PbPd<sub>2</sub>Dy (Fm-3m) was studied in HSE, where its net magnetic moment μ equals 1.28 μ_B/atom.
DyAgTe<sub>2</sub>(100) surface (P-42<sub>1</sub>m, No. 113) (3.5 Å film) was studied in GGA-PBEsol, where its net magnetic moment μ equals 1.21 μ_B/atom.
A (10-11) film of Fe<sub>4</sub>Ni (about 8 Å thick ({733} on the underlying cubic axes)) was studied in GGA-PBEsol, where its net magnetic moment μ equals 2.14 μ_B/atom.
A (001) film of Fe<sub>3</sub>Co<sub>4</sub> (about 10 Å thick ({100} on the underlying cubic axes), with Pd for the outermost Co) was studied in HSE, where its net magnetic moment μ equals 1.97 μ_B/atom.
tetragonal ErFe2B2 (I4/mmm) was studied in r²SCAN, where its net magnetic moment μ equals 1.22 μ_B/atom.
Within GGA-PBEsol, FeCo<sub>2</sub>(110) surface (C2/m, No. 12) (10.2 Å film) is found to have a net magnetic moment μ of 2.07 μ_B/atom.
Within GGA-PBEsol, the (110) surface of WMn2Si (Fm-3m) (10.1 Å film) is found to have a net magnetic moment μ of 0.23 μ_B/atom.
VRu<sub>4</sub>Ge<sub>3</sub>(100) surface (I4/mmm, No. 139) (6.3 Å film) was studied in HSE, where its net magnetic moment μ equals 0.01 μ_B/atom.
The (010) surface of Ca2CrSbO6 (P21/c) (11.0 Å film) was studied in WC, where its net magnetic moment μ equals 0.20 μ_B/atom.
A (10-10) film of VNi<sub>3</sub> (about 8 Å thick, with Co for the outermost Ni) was studied in r²SCAN (remark: doubtful), where its net magnetic moment μ equals 0.12 μ_B/atom.
Y<sub>2</sub>Co<sub>2</sub>Ga(100) surface (Cmmm, No. 65) (7.4 Å film) was studied in r²SCAN, where its net magnetic moment μ equals 0.48 μ_B/atom.
Fe<sub>3</sub>Ni<sub>7</sub> (C2/m, No. 12) was studied in GGA-PBEsol, where its net magnetic moment μ equals 1.25 μ_B/atom. Experiment gives Fe0.3Ni0.7 (alloy, Fm-3m) a saturation moment per atom of 1.26 μB (magnetisation).
Within HISS, KMnSbI<sub>6</sub>(11-20) surface (P312, No. 149) (15.1 Å film) is found to have a net magnetic moment μ of 0.56 μ_B/atom.
Ir<sub>8</sub>Co(100) surface (I4/mmm, No. 139) (4.0 Å film) was studied in HSE, where its net magnetic moment μ equals 0.27 μ_B/atom.
The (110) surface of Nb5WMn4 (P4/mmm) (6.5 Å film) was studied in HSE, where its net magnetic moment μ equals 0.75 μ_B/atom.
A sheet of PuBr<sub>3</sub> (Cmcm, No. 63) (2 layers) was studied in rVV10+SOC, where its net magnetic moment μ equals 1.18 μ_B/atom.
Fe12Co3Ni (Pm-3m) was studied in GGA-PBEsol, where its net magnetic moment μ equals 2.22 μ_B/atom.
Within r²SCAN, Fe<sub>2</sub>RuIr<sub>8</sub> (C2/m, No. 12) (remark: not the ground state) is found to have a net magnetic moment μ of 0.53 μ_B/atom.
A (100) film of Ni<sub>2</sub>AuZn (about 8 Å thick (on the ordered crystal's own axes), with Ag for the outermost Au) was studied in HSE (remark: doubtful: the run may have ended in a false, metastable or unconverged electronic or spin state), where its net magnetic moment μ equals 0.23 μ_B/atom.
Within vdW-DF2, a (10-10) film of Ta<sub>2</sub>Fe<sub>3</sub>Co (about 12 Å thick (on the ordered crystal's own axes), with Ru for the outermost Fe) is found to have a net magnetic moment μ of 0.43 μ_B/atom.
Mg<sub>2</sub>TiAu<sub>3</sub>(101) surface (P4/mmm, No. 123) (9.1 Å film) was studied in DFT-LDA, where its net magnetic moment μ equals 0.00 μ_B/atom.
Within r²SCAN, Co<sub>2</sub>Pt<sub>2</sub>Ni<sub>3</sub>(101) surface (I4/mmm, No. 139) (7.8 Å film) is found to have a net magnetic moment μ of 0.99 μ_B/atom.
KGdTe<sub>2</sub> (R-3m, No. 166) was studied in GGA-PBEsol, where its net magnetic moment μ equals 1.75 μ_B/atom.
La<sub>2</sub>Fe<sub>3</sub> (P-3m1, No. 164) was studied in HSE, where its net magnetic moment μ equals 1.05 μ_B/atom.